Calculated properties

crystal & symmetry & functional & volume per atom [Å3/atom] & observed \\
\hline
K3RbCl8F4 & I4/mmm & r²SCAN & 24.9 & - \\
A15 V3Pt & - & PET-OMat-S (machine-learned potential) & 13.9 & volume 13.89 Å³/atom (diffraction) \\